First-principles data

LaIr2GaGe in P4/nmm, neutral Ga-on-Ge antisite, 30-atom cell, from the pure elements by HSE06 (remark: doubtful: it includes the strain energy of another functional's geometry) -> E_form 0.21 eV
YScN2 (yttrium scandium nitride) in C2/m, V_{Sc}^{0} (site 1 of 2), 32-atom cell by r2SCAN (remark: doubtful: the moment doesn't fit the electron count, so bands are partly filled on this k-mesh) -> computed largest eigenvalue gap in the neighborhood of the Fermi level 0.827 eV, computed energy separation between the highest filled and lowest empty states 0.000 eV
LaMn2BSi2 in P4/mmm, Si_{B}^{0}, 24-atom cell, from the pure elements by PBEsol -> E_form 1.65 eV
LaInZnTe2Se in Pm by PBEsol -> enthalpy of formation -0.84 eV per atom
ScRhIn5 in P4/mmm, neutral H interstitial, 28-atom cell by r2SCAN -> density of states within about 0.4 eV of the Fermi energy 0.318 states/eV per atom
SiC in P3m1 by AM05 -> computed largest eigenvalue gap in the neighborhood of the Fermi level 1.609 eV, computed energy separation between the highest filled and lowest empty states 1.609 eV; vs observed: SiC (6H, P63mc): band gap 3.03 eV (0 K, indirect)
CdCl2 (cadmium chloride) in R-3m by PBEsol+D3(BJ) (remark: doubtful) -> reciprocal of the direction-averaged inverse hole effective mass 1.293 m_0
CuAsSe in Pnma, (100) surface, 17.4 Å film by r2SCAN -> vacuum work function 4.45 eV
MnAsSe in P21/c by HISS -> computed band gap 0.00 eV
CdHg5Se2Te4 in Cm, neutral Hg-on-Se antisite (next to 4 Hg), 36-atom cell by HSE06 -> computed largest eigenvalue gap in the neighborhood of the Fermi level 0.553 eV, computed energy separation between the highest filled and lowest empty states 0.000 eV
Ba2F2BrI in P4mm, H_{i}^{0}, 24-atom cell by Hartree-Fock -> total spin magnetic moment of the cell 1 μ_B, maximum local spin moment 0.792 μ_B
CsCrP2S7 in C2 by r2SCAN -> unit cell dimension a 8.635 Å, b-axis lattice constant 9.655 Å, c 6.949 Å; vs observed: a = 8.587, b = 9.546, c = 6.75 Å (single crystal, 290 K, single-crystal X-ray diffraction, on the paper's own axes)
Au-In compound AuIn in P63/mmc, (10-10) slab, 11.2 Å film by HSE06 -> computed band gap 0.00 eV; vs observed: bulk AuIn (phase not stated): band gap 0 eV (a metal, no gap)
Ca-Mg-Cu compound Ca2MgCu4 in I4/mcm by r2SCAN -> enthalpy of formation -0.04 eV per atom
Cs4IrS3O in P1 by PBEsol (remark: not the ground state) -> V/N 31.1 Å^3/atom
Sr2Pd2Au2As2BiSb in Imma by SevenNet-0 (machine-learned potential) -> V/N 24.4 Å^3/atom
Mg-Ga-Sn compound Mg14GaSn in P-6m2, Sn_{Mg}^{0} (next to 1 Ga, 10 Mg and 1 Sn), 32-atom cell, from the pure elements by HSE06 (remark: doubtful: it includes the strain energy of another functional's geometry) -> E_form -0.21 eV
Zn3SSeTe in Pm, Sb_{Te} (site 1 of 2), 1 in 4 by r2SCAN -> unit cell dimension a 7.078 Å, b-axis lattice constant 3.984 Å, c 9.951 Å, avg. dopant–NN distance (4 neighbors) 2.576 Å, per-atom volume change ΔV/V0 -0.311 %
Os-Ru-Rh compound OsRuRh8 in P2/m by SevenNet-0 (machine-learned potential) -> enthalpy of formation 0.04 eV per atom
Mn3GaC (manganese gallium carbide) in R-3m, Si_{Ga}, 1 in 7 by PBEsol -> substitutional energy -0.40 eV
Ag2HgGeSSe3 in Cm, (010) slab, 8.3 Å film by WC -> EA 4.35 eV
Cs5CuBi2 in R-3m, (11-20) surface, 16.1 Å film by HISS+SOC -> computed direct gap Eg,dir 0.285 eV
CsK2Br3 (cesium potassium bromide) in Immm, (010) slab, 3.4 Å film by r²SCAN+D4 -> E_vac − E_VBM 5.99 eV
ordered Ge0.75Si0.25 in P21/m by HSE06 -> computed largest eigenvalue gap in the neighborhood of the Fermi level 0.847 eV, computed energy separation between the highest filled and lowest empty states 0.847 eV
Ta6VC7 (tantalum vanadium carbide) in R-3m, W_{Ta} (site 1 of 3), 16.7% W by rVV10 -> density of states within about 0.4 eV of the Fermi energy 0.383 states/eV per atom
Y-Ru-Al-Sn compound Y3RuAl3Sn2 in P-62m, (10-10) slab, 18.6 Å film by r2SCAN -> surface energy γ 1.16 J m-2
ordered MgGa2Sn0.5Ge0.5N4 in Amm2 by PET-OMat-S (machine-learned potential) -> enthalpy of formation -0.44 eV per atom
Ta2RuN3 (tantalum ruthenium nitride) in P-62m, (10-10) slab, 4.4 Å film by WC -> vacuum work function 4.45 eV
Cs2NaFeH6 (cesium sodium iron hydride) in P-3m1, (11-20) slab, 9.2 Å film by HSEsol -> computed band gap 2.09 eV
In4AlN5 in R3m, O substituting for N (site 5 of 5), 1 in 15 by MACE-MPA-0 (machine-learned potential) -> substitutional energy -2.93 eV
TaV4S8 (tantalum vanadium sulfide) in C2/m by r2SCAN -> mean separation ⟨d⟩ between vanadium and its 6 closest neighbors 2.438 Å, mean separation ⟨d⟩ between tantalum and its 6 closest neighbors 2.471 Å
HfPt4S2Se8, sheet by rev-vdW-DF2 -> EA 4.66 eV